Computed values

## SnNaN (P6_3mc, no. 186)
DFT (PBEsol) results
volume per atom: 17.3 Å3/atom
experiment: volume 17.44 Å³/atom (220 K, diffraction)

## cubic perovskite BaGeO3 (Pm-3m), at 2 GPa
r2SCAN meta-GGA results
volume per atom: 11.9 Å3/atom

## Al2InGaO6 (R3)
MACE-MPA-0+D3(BJ) (machine-learned potential) results
volume per atom: 9.9 Å3/atom

## NbScC2 (R-3m, no. 166), +0.5% biaxial strain in the (0001) plane
SevenNet-0 (machine-learned potential) results
volume per atom: 12.3 Å3/atom

## wurtzite AlN, +1.2% biaxial strain in the (0001) plane
PBE+D4 results
volume per atom: 10.6 Å3/atom
experiment: unstrained AlN (P63mc): volume 10.43 Å³/atom (diffraction)

## alpha-PbO2-type ZnF2
CHGNet 0.3.0 (machine-learned potential) results
volume per atom: 12.0 Å3/atom
experiment: ZnF2 (P42/mnm): volume 11.56 Å³/atom (293 K, diffraction)

## ordered InTe0.5S0.5 (Fmmm, no. 69), -2% biaxial strain in the (100) plane
r2SCAN meta-GGA results
volume per atom: 29.3 Å3/atom

## BaScIr6Si4 (P6/mmm), at 3 GPa
PET-OMat-S (machine-learned potential) results
volume per atom: 16.7 Å3/atom